Computed values

At the rigid-ion Morse (force field) level, TiGeO$_{4}$ (Cmmm, orthorhombic) shows an average volume per atom of 9.9 Å³ per atom.

According to GGA-PBE, C15 Al$_{2}$Sc (Fd$\bar{3}$m, cubic) has a formation energy of -0.49 eV per atom. Experiment gives Al2Sc (Fd-3m) a formation enthalpy of -141.6 kJ/mol (reaction calorimetry).

According to GGA-PBEsol, InB$_{3}$P$_{4}$ (P$\bar{4}$3m, cubic) has a wavenumber of the lowest-lying optical phonon at the Brillouin zone centre (negative if imaginary) of 127.4 cm-1.

At the PET-OMAD-S (machine-learned potential) level, VNb$_{7}$ (P2/m, monoclinic) (+2.4% uniaxial strain parallel to [010]) shows an average volume per atom of 17.1 Å³ per atom.

According to SevenNet-0 (machine-learned potential), orthorhombic dicobalt phosphide (-0.75% uniaxial strain parallel to [001]) has an average volume per atom of 10.6 Å³ per atom. As measured, unstrained Co2P (Pnma) has a volume of 10.92 Å³/atom (diffraction).

According to PET-OMAD-S (machine-learned potential), Nb4AsP3 (C2) (+3% uniaxial strain along [010]) has an average volume per atom of 16.2 Å³ per atom.

According to LDA, Al$_{4}$ZnNiMn$_{2}$ (Pmmm, orthorhombic) has a DOS near E$_{F}$ (about ±0.2 eV) of 0.447 states/eV per atom, an electron spin polarization in an energy window around E$_{F}$ of 2.81 % and a largest local spin magnetic moment μ$_{spin}$ of 2.685 μ_B.

At the PET-OMAD-S (machine-learned potential) level, Hg$_{2}$AgAu (Pmm2, orthorhombic) (-0.75% isotropic strain within the (001) plane) shows a strain energy of 0.442 meV atom⁻¹ and an average of the two in-plane principal stresses (tension taken as positive) of -0.496 GPa.

According to r²SCAN, ordered Mg$_{0.75}$Zn$_{0.25}$O (Pm$\bar{3}$m, cubic) (+0.75% shear deformation between [001] and [110]) (remark: without LO-TO splitting) has a top zone-centre optical mode of 532 cm-1.

At the PBE+D3(BJ) level, tungsten diarsenide (WAs$_{2}$) (I4/mmm, tetragonal) shows an average volume per atom of 17.4 Å³ per atom.

At the GGA-PBE level, Al$_{9}$Ru$_{2}$ (P2$_{1}$/c, monoclinic) (pressurized to 6 GPa) shows an average volume per atom of 15.6 Å³ per atom.

At the r²SCAN+D3(BJ) level, HfSSe (P3m1) shows a single-crystal elastic constant C13 of 8.29 GPa, a single-crystal elastic constant C33 of 37.11 GPa, a single-crystal elastic constant C44 of 10.33 GPa and a Poisson's ratio (Voigt–Reuss–Hill average) of 0.217.

According to GGA-PBEsol, Tl2BC2 (I4/mmm) has a formation energy of 1.18 eV per atom.

According to GGA-PBEsol, Re$_{3}$VZrHf (P6$_{3}$mc, hexagonal) (-1.5% isotropic strain within the (0001) plane) has a computed energy band gap of 0.00 eV.

According to EAM (force field), Ag (R-3m) has an average volume per atom of 17.1 Å³ per atom. Measurements on Ag (Fm-3m) find a volume of 17.05 Å³/atom (293 K, diffraction).

According to CHGNet 0.3.0 (machine-learned potential), an atomically thin sheet of MoSeTe (biaxial strain ε$_{∥}$ = +3.6%) has a strain energy of 15.90 meV atom⁻¹ and a mean in-plane 2D stress (positive = tensile) of 1.816 N/m.

At the PBE0@PBE level, wurtzite-derived WZn$_{3}$N$_{4}$ (-2.4% isotropic strain within the (100) plane) shows a computed energy band gap of 4.79 eV. When unstrained WZn3N4 (Pmn21) is measured, the band gap is 4.0 eV (powder, diffuse reflectance).

At the AM05 level, ordered Ge$_{0.375}$Si$_{0.625}$ (Pmm2, orthorhombic) (+3% isotropic strain within the (001) plane) shows an average of the two in-plane principal stresses (tension taken as positive) of 4.021 GPa.

According to LDA, Ga2Al3Sb5 (Imm2) (-2.25% biaxial strain in the (100) plane) has an electron effective mass m* of 0.15 m_0.

According to GGA-PBE, InBN2 (R3m) has a wavenumber of the lowest-lying optical phonon at the Brillouin zone centre (negative if imaginary) of 105.0 cm-1.

According to r²SCAN, CsCl-type nickel monoaluminide (pressurized to 10 GPa) has a DOS near E$_{F}$ (about ±0.2 eV) of 0.381 states/eV per atom, an average Fermi velocity of 7.760 10⁵ m/s and a melting point of 2443 K. Experiment gives NiAl (Pm-3m) at ambient pressure a melting point of 1955 K (differential thermal analysis).

At the bond-order (force field) level, zinc-blende cadmium selenide (-3% uniaxial strain parallel to [001]) shows a wavenumber of the lowest-lying optical phonon at the Brillouin zone centre (negative if imaginary) of 226.6 cm-1.

At the MACE-MPA-0 (machine-learned potential) level, Sn$_{6}$Cu$_{2}$Ag$_{3}$Co (P$\bar{3}$m1, trigonal) shows a wavenumber of the lowest-lying optical phonon at the Brillouin zone centre (negative if imaginary) of 35.07 cm-1.

At the GGA-PBEsol level, In$_{3}$Pd$_{2}$ (P$\bar{3}$m1, trigonal) shows a cell length a of 4.529 Å, a lattice constant c of 5.527 Å, a volumetric mass density of 9.425 g cm⁻³ and an average nearest-neighbour interatomic distance of 2.741 Å. Experiment gives it a = 4.535, c = 5.512 Å (D5_13).